PBE predicts that a sheet of Mo3SeS5 (remark: doubtful) has an ionization potential of 5.98 eV. PBEsol gives Pb4SSe2Te(1 0 0) surface (I4/mmm) (9.2 Å thin film) an ionization potential of 4.21 eV. LDA gives the (0001) surface of hexagonal Na3Sb (P63/mmc) (9.5 Å film) an ionization potential of 3.03 eV. In the lab, Na3Sb (P63/mmc) shows an ionisation energy of 3.1 eV (film, photoelectric threshold energy, photoemission threshold). PBE gives a sheet of GeSe an ionization potential of 4.53 eV. PBE gives layered alpha-lithium metaaluminate(11-20) surface (7.1 Å thin film) an ionization potential of 5.67 eV. PBEsol gives the (100) surface of HfO2 (P42/nmc) (8.9 Å film) an ionization potential of 5.14 eV. RPBE+D3 predicts that wurtzite cadmium telluride(10-10) surface (P6_3mc) (7.9 Å thin film) has an ionization potential of 5.18 eV. Experiment gives CdTe (F-43m) an ionisation energy of 5.9 eV (photoemission threshold). HSE06 gives a sheet of IPZr (P3m1) (2L) (remark: doubtful) an ionization potential of 7.03 eV. HSE06 gives the (100) surface of In2Ga3Sb5 (Imm2) (4.4 Å film) an ionization potential of 5.26 eV. r2SCAN gives ordered Ga0.5Al0.5P(0 1 0) surface (Pmc2_1) (13.3 Å thin film) an ionization potential of 5.64 eV. PW91 gives a (0 0 1) slab of gray tin (tin) (hydrogen-terminated film, 11.4 Å thick) an ionization potential of 4.80 eV. LDA predicts that boron nitride(1 1 0) surface (F-43m) (9.0 Å thin film) has an ionization potential of 7.00 eV. LDA gives CGeSn2(11-20) surface (R3m) (7.7 Å thin film) an ionization potential of 4.43 eV. PBE gives ordered Ga0.5Al0.5N(0 1 0) surface (Cm) (4.8 Å thin film) an ionization potential of 5.45 eV. PBE gives a sheet of Ge2SSe (P21/m) (3 layers) an ionization potential of 4.68 eV. Experimentally, Ge2SSe (alloy, Pnma) has an ionisation energy of 5.6 eV (XPS). r2SCAN+D4 predicts that a sheet of bismuth(III) telluride (R-3m) (3L) has an ionization potential of 5.01 eV. When Bi2Te3 (R-3m) is measured, the ionisation energy is 5.3 eV (photoemission threshold). PBEsol gives beta-tin(IV) nitride(0001) surface (8.6 Å thin film) an ionization potential of 5.80 eV. Experimentally, Sn3N4 (Fd-3m) has an ionisation energy of 5.9 eV (film). HSE06@PBE gives a sheet of lead monoxide (Pmn2_1) (2L) an ionization potential of 5.52 eV. PBEsol predicts that the (110) surface of zinc-blende CdSe (F-43m) (17.2 Å film) has an ionization potential of 5.66 eV. In the lab, CdSe (phase not stated) shows an ionisation energy of 6.62 eV (single crystal, (110) face, 1x1 surface). PBE predicts that ordered In0.25Al0.75N(11-20) surface (P3m1) (4.8 Å thin film) has an ionization potential of 5.27 eV. HSE06@PBE predicts that a sheet of SeTeW (remark: doubtful) has an ionization potential of 5.45 eV. r2SCAN+rVV10 predicts that a sheet of PbSb2Te4 (R-3m) (number of layers: 1) has an ionization potential of 5.26 eV. PBE+D4 gives a sheet of tetragonal bismuthyl chloride (P4/nmm) (2L) an ionization potential of 7.45 eV. vdW-DF2 predicts that Br2Cs2I4Sn(1 0 1) surface (I4/mmm) (6.8 Å thin film) has an ionization potential of 5.67 eV.